r2SCAN+rVV10 gives MoTe2 (space group P21/m) an E_f of -0.29 eV/atom. Measurements on MoTe2 (P21/m) find a formation enthalpy of -84 kJ/mol (powder, 298.15 K, quoted from O'Hare and Hope).
r²SCAN predicts that Cu₃Te₂ (space group P4/nmm, No. 129) has an E_f of -0.04 eV/atom.
r²SCAN predicts that Mg₂NiSi (space group P6₃/mmc, No. 194) has an E_f of -0.16 eV/atom.
r²SCAN predicts that NpAu₂Pb (space group Fm3̄m, No. 225) has an E_f of -0.46 eV/atom.
GGA-PBEsol gives PaIrZn (space group Pnma, No. 62) an E_f of -0.61 eV/atom.
r²SCAN gives Ba₂InO₃F (space group P4/nmm, No. 129) an E_f of -2.81 eV/atom.
r²SCAN predicts that Ba₆Sr₂Pt₃P₃ (space group R3, No. 146) has an E_f of -1.03 eV/atom.
r²SCAN gives AcNiGe2 (space group Pmmn) an E_f of -0.70 eV/atom.